Computed values

Formula, Symmetry, System, Theory, Remark, Result, measured
Ge3Si2C, P3m1, -, GFN1-xTB (tight binding), without LO-TO splitting, highest optical phonon frequency at Γ 700 cm⁻¹, -
α-Sn, Fd-3m, +3% equibiaxial strain in (001), DFT (r2SCAN), -, DOS near E_F (about ±0.2 eV) 0.053 states/eV per atom; ΔE vs. the undeformed cell 12.74 meV atom⁻¹; mean biaxial stress (tension positive) 1.822 GPa, -
Zn4SSe2Te, P-4m2, -, PET-OMat-S (machine-learned potential), -, second-order elastic constant C44 35.32 GPa; ν (Hill average) 0.289; longitudinal acoustic velocity (polycrystalline average) 4.248 km/s; S-wave velocity of the polycrystalline material 2.313 km/s; Debye temperature from elastic constants 265.9 K, -
rock-salt ZrN, Fm-3m, +2.4% uniaxial strain along [001], hybrid DFT (HSE06), -, volume per atom 12 Å^3/atom, unstrained ZrN (Fm-3m): volume 11.99 Å³/atom (diffraction)
GaAl₂N₃, I4/mmm, -, DFT (PBEsol), doubtful, "κ_L,c(300 K) 20.07 W/(m·K)", -
Ca₂Cu₂In, Immm, -, hybrid DFT (HSE06), -, volume per atom 23 Å^3/atom, -
BeCd3Te4, P-43m, -, Hartree-Fock+SOC, -, ω_max(Γ) of the simulation cell 343.8 cm⁻¹, -
HgHCl, P1, -, PET-OMAD-S+D3(BJ) (machine-learned potential), -, bulk modulus B 11 GPa, -